Calculations on an isolated sheet of Nb2S3Te with r2SCAN meta-GGA yield an electronic density of states near the Fermi level (within about 0.2 eV) of 0.780 states/eV per atom.
Calculations on Nb4MoCN4 (space group R3m) with DFT (PBE) yield an electronic density of states near the Fermi level (within about 0.2 eV) of 0.457 states/eV per atom.
With r2SCAN meta-GGA, we obtain for CdZnSe2 (cadmium zinc selenide) (space group R-3m) (remark: doubtful) an electronic density of states near the Fermi level (within about 0.2 eV) of 0.113 states/eV per atom.
With optB88-vdW, we obtain for GeSc2SeTe3 (space group R3m) an electronic density of states near the Fermi level (within about 0.2 eV) of 0.159 states/eV per atom.
Calculations on LiBiS3 (lithium bismuth sulfide) (space group R-3c) with r2SCAN meta-GGA yield an electronic density of states near the Fermi level (within about 0.2 eV) of 0.924 states/eV per atom.
With DFT (PBEsol), we obtain for intermetallic TlBi (space group Pm-3m) (at a pressure of 0.5 GPa) an electronic density of states near the Fermi level (within about 0.2 eV) of 0.550 states/eV per atom and a mean Fermi speed of 11.63 10⁵ m/s.
Calculations on EuZn2CSe (space group P3m1) (-1% biaxial strain in the (0001) plane) with DFT (PBE) (remark: doubtful) yield an electronic density of states near the Fermi level (within about 0.2 eV) of 0.332 states/eV per atom and a spin polarisation of the electronic states near the Fermi level of 96.99 %.
Calculations on Au2In3Sb (gold indium antimonide) (space group R3m) ((0001) in-plane biaxial strain of -1%) with DFT (PBEsol) yield an electronic density of states near the Fermi level (within about 0.2 eV) of 0.363 states/eV per atom and a mean biaxial stress (tension positive) of -1.039 GPa.
With LDA (VWN), we obtain for intermetallic AuAg2PdIn (space group R3m) ((0001) in-plane biaxial strain of -3.6%) an electronic density of states near the Fermi level (within about 0.2 eV) of 0.323 states/eV per atom.
With DFT (PBE), we obtain for TaMoCN (space group P3m1) (+2.4% [0001]/[1-100] shear strain) an electronic density of states near the Fermi level (within about 0.2 eV) of 0.276 states/eV per atom, a mean Fermi speed of 3.492 10⁵ m/s, a strain energy per atom of 4.781 meV per atom and a shear stress τ of 5.928 GPa.
Calculations on intermetallic HfAl (space group P-6m2) ([1-100] axis strained uniaxially by +2%) with MS2 yield an electronic density of states near the Fermi level (within about 0.2 eV) of 1.058 states/eV per atom and a mean Fermi speed of 3.800 10⁵ m/s.
As measured, unstrained LaTiO3 (orthorhombically distorted perovskite, Pnma) has an ordered moment of 0.46 μB (for Ti, neutron scattering). With DFT (PBEsol), we obtain for lanthanum titanium trioxide (LaTiO3) (space group P3m1) (at the lattice parameters of LaLuO3) an electronic density of states near the Fermi level (within about 0.2 eV) of 0.734 states/eV per atom, a spin polarisation of the electronic states near the Fermi level of 91.92 % and a largest local magnetic moment (spin contribution) of 0.766 Bohr magnetons.
Calculations on γ-molybdenum monocarbide with PBE+SOC yield an electronic density of states near the Fermi level (within about 0.2 eV) of 0.218 states/eV per atom and a mean Fermi speed of 5.468 10⁵ m/s.
With DFT-LDA, we obtain for intermetallic AgCuAuSn (space group F-43m) (remark: doubtful) an electronic density of states near the Fermi level (within about 0.2 eV) of 0.221 states/eV per atom.
Calculations on an isolated sheet of VZrSe4 (vanadium zirconium selenide) (both in-plane lattice constants changed by +2.4%) with DFT-LDA yield an electronic density of states near the Fermi level (within about 0.2 eV) of 0.662 states/eV per atom, a spin polarisation of the electronic states near the Fermi level of 86.20 % and a largest local magnetic moment (spin contribution) of 1.072 Bohr magnetons.
Calculations on intermetallic Ru5Ir3Ag2 (space group Cmmm) with DFT (PBE) yield an electronic density of states near the Fermi level (within about 0.2 eV) of 1.274 states/eV per atom, a spin polarisation of the electronic states near the Fermi level of -0.07 % and a largest local magnetic moment (spin contribution) of 0.552 Bohr magnetons.